Within r2SCAN meta-GGA, rhodium triantimonide in Im-3 is found to have an elastic tensor component C33 of 194 GPa, an elastic tensor component C44 of 52.7 GPa and an elastic tensor component C66 of 52.7 GPa.

α-BiB3O6 in C2 was studied in r2SCANh, where its elastic tensor component C33 equals 134 GPa, its elastic tensor component C44 equals 14.4 GPa and its elastic tensor component C66 equals 74.3 GPa.

cyanospinel potassium tetracyanozincate was studied in MS2, where its elastic tensor component C33 equals 26.0 GPa, its elastic tensor component C44 equals 3.8 GPa and its elastic tensor component C66 equals 3.8 GPa.

zinc-blende cadmium sulfide in F-43m was studied in optB88-vdW, where its elastic tensor component C33 equals 67.8 GPa, its elastic tensor component C44 equals 23.7 GPa and its elastic tensor component C66 equals 23.7 GPa.

Co2SiO4 in Pnma was studied in HSE06 hybrid DFT, where its elastic tensor component C33 equals 302 GPa, its elastic tensor component C44 equals 66.5 GPa and its elastic tensor component C66 equals 51.3 GPa.

BaZnF4 in Cmc21 was studied in revPBE, where its elastic tensor component C33 equals 67.2 GPa, its elastic tensor component C44 equals 12.1 GPa and its elastic tensor component C66 equals 22.9 GPa.

eta-carbide-type Ti4Ni2O was studied in vdW-DF-cx, where its elastic tensor component C33 equals 276 GPa, its elastic tensor component C44 equals 70.5 GPa and its elastic tensor component C66 equals 70.5 GPa.

Within revPBE+D3, omega-tungsten diboride is found to have an elastic tensor component C33 of 721 GPa, an elastic tensor component C44 of 253 GPa and an elastic tensor component C66 of 241 GPa.

When ZnO (P63mc) is measured, the C33 is 209.5 GPa (300 K), the C44 is 42.5 GPa (hexagonal, single crystal, 293 K) and the C66 is 44 GPa (hexagonal, single crystal). Within MS2, wurtzite zinc oxide in P6_3mc is found to have an elastic tensor component C33 of 220 GPa, an elastic tensor component C44 of 36.8 GPa and an elastic tensor component C66 of 41.6 GPa.

Within BEEF-vdW, zircon-type yttrium chromate(V) is found to have an elastic tensor component C33 of 277 GPa, an elastic tensor component C44 of 45.1 GPa and an elastic tensor component C66 of 16.4 GPa.

In the lab, NiF2 (P42/mnm) shows a C33 of 220.8 GPa (300 K, ultrasonic pulse superposition), a C44 of 46.5 GPa (300 K, ultrasonic pulse superposition) and a C66 of 99.4 GPa (300 K, ultrasonic pulse superposition). rutile NiF2 in P42/mnm was studied in RPBE, where its elastic tensor component C33 equals 175 GPa, its elastic tensor component C44 equals 37.3 GPa and its elastic tensor component C66 equals 73.8 GPa.

Within LAK, chalcopyrite copper gallium telluride is found to have an elastic tensor component C33 of 75.8 GPa, an elastic tensor component C44 of 36.4 GPa and an elastic tensor component C66 of 36.3 GPa.

Within vdW-DF-cx, Cr2AlC MAX phase in P63/mmc is found to have an elastic tensor component C33 of 366 GPa, an elastic tensor component C44 of 140 GPa and an elastic tensor component C66 of 146 GPa.

cesium thiocyanate in Pnma was studied in DFT (PBEsol), where its elastic tensor component C33 equals 27.3 GPa, its elastic tensor component C44 equals 1.2 GPa and its elastic tensor component C66 equals 2.7 GPa.

In experiments on GaN (P63mc), the C33 is 387 GPa (wurtzite, 300 K), the C44 is 105 GPa (single crystal, 300 K) and the C66 is 123 GPa (give or take 10). Within DFT (PBEsol), hexagonal gallium nitride is found to have an elastic tensor component C33 of 382 GPa, an elastic tensor component C44 of 91.5 GPa and an elastic tensor component C66 of 108 GPa.

BaFeSi4O10 in P4/ncc was studied in r2SCAN+D4, where its elastic tensor component C33 equals 96.3 GPa, its elastic tensor component C44 equals 20.1 GPa and its elastic tensor component C66 equals 46.4 GPa.

Within BEEF-vdW, tetragonal CsPb2Br5 is found to have an elastic tensor component C33 of 14.0 GPa, an elastic tensor component C44 of 6.9 GPa and an elastic tensor component C66 of 12.7 GPa.

SrIn2As2 in P6_3/mmc was studied in AM05, where its elastic tensor component C33 equals 86.4 GPa, its elastic tensor component C44 equals 28.9 GPa and its elastic tensor component C66 equals 32.1 GPa.

rhombohedral B4C in R-3m was studied in r2SCANh, where its elastic tensor component C33 equals 557 GPa, its elastic tensor component C44 equals 159 GPa and its elastic tensor component C66 equals 209 GPa.

beryllium aluminate in Pnma was studied in RPBE, where its elastic tensor component C33 equals 463 GPa, its elastic tensor component C44 equals 128 GPa and its elastic tensor component C66 equals 122 GPa.

As measured, Ho (P63/mmc) has a C33 of 81.1 GPa (hcp, 300 K) and a C44 of 26.1 GPa (hcp, 300 K). Within optB88-vdW, hcp holmium is found to have an elastic tensor component C33 of 89.9 GPa, an elastic tensor component C44 of 26.4 GPa and an elastic tensor component C66 of 26.2 GPa.

Within PBE+D3, B2 cobalt aluminide in Pm-3m is found to have an elastic tensor component C33 of 331 GPa, an elastic tensor component C44 of 158 GPa and an elastic tensor component C66 of 158 GPa.

Within LAK, Al2SiO4(OH)2 in Pnma is found to have an elastic tensor component C33 of 296 GPa, an elastic tensor component C44 of 119 GPa and an elastic tensor component C66 of 104 GPa.

When Sr2RuO4 (I4/mmm) is measured, the C33 is 257.2 GPa (tetragonal layered perovskite, single crystal, 4 K, resonant ultrasound spectroscopy), the C44 is 69.5 GPa (tetragonal layered perovskite, single crystal, 4 K, resonant ultrasound spectroscopy) and the C66 is 65.5 GPa (tetragonal layered perovskite, single crystal, 4 K, resonant ultrasound spectroscopy). Within BEEF-vdW, layered perovskite distrontium ruthenate is found to have an elastic tensor component C33 of 212 GPa, an elastic tensor component C44 of 60.1 GPa and an elastic tensor component C66 of 54.9 GPa.